optB88-vdW gives the F_{i}[0] defect in diamond (carbon) (54-atom supercell, referenced to the pure elements) (remark: doubtful: it includes the strain energy of another functional's geometry) a defect formation energy of 13.24 eV.
r2SCAN gives GaAlO3 (R-3) a calculated band-gap energy of 4.56 eV. Experimentally, GaAlO3 (alloy, R-3c) has a band gap of 6.45 eV (film, XPS energy-loss onset).
PBEsol gives monoclinic HgZn3Te2Se2 (#8) (remark: doubtful: the gap is so narrow that the bands may be inverted) a direction-averaged hole mass mh (harmonic mean) of 0.110 m0.
PBEsol predicts that the (100) surface of Ti2CSi (Pmn21) (6.0 Å film) (remark: doubtful: it includes the strain energy of another functional's geometry) has a surface energy σ of 2.37 J/m².
PBE gives zinc blende iron mononitride(1 1 0) (7.5 Å slab) (remark: doubtful) an average nearest-neighbour interatomic distance of 1.799 Å, a film thickness t from the outermost nuclear positions of 6.151 Å and a shortest nearest-neighbor distance of 1.760 Å.
GLLB-SC predicts that an ultrathin sheet of Pt4Se3STe4 has an electron effective mass of 1.93 m0.
r²SCAN+D3(BJ)-ATM gives monoclinic hafnium oxide a calculated largest eigenvalue gap in the neighborhood of the Fermi level of 4.540 eV and a calculated energy gap between occupied and unoccupied states of 4.540 eV. As measured, it has a band gap of 6.0 eV (monoclinic, approximate).
r2SCAN gives the (111) surface of Cu (Fm-3m) (12.3 Å film) an E_vac − EF of 4.91 eV. As measured, the (111) surface of Cu (Fm-3m) has a work function of 4.85 eV ((111) face).
LDA predicts that a sheet of ZrSnS4 (C2/m) (2 layers) has a VBM depth below vacuum of 6.50 eV.
PBEsol gives orthorhombic barium germanate(0 0 1) (19.3 Å slab) an E_vac − E_CBM of 1.88 eV.
PBEsol predicts that monoclinic aluminum tantalate (AlTaO4) (#15) has a calculated band-gap energy of 3.21 eV.
PBEsol predicts that the (110) surface of vacancy-ordered double perovskite Cs2PbCl6 (Fm-3m) (7.7 Å film) (remark: doubtful: it includes the strain energy of another functional's geometry) has a surface energy σ of 0.08 J/m².
PBE predicts that the Bi_{S} defect in rock salt cadmium sulfide (1-in-16 replacement) (remark: doubtful: the moment doesn't fit the electron count, so bands are partly filled on this k-mesh) has a calculated energy gap between occupied and unoccupied states of 0.000 eV.
PBE+D3(BJ) predicts that the V_{S}[0] defect (site 7 of 7) in trigonal Ta3NbS7Se (#156) (36-atom supercell, referenced to the pure elements) has a defect formation energy of 2.69 eV.
PBE+D3(BJ) predicts that an ultrathin sheet of monoclinic PtPdS4 (#10) (2-layer) has an E_vac − E_CBM of 5.25 eV.
PBEsol predicts that θ-CuGa2(0 0 1) (#123) (5.8 Å slab) has an E_vac − EF of 4.47 eV.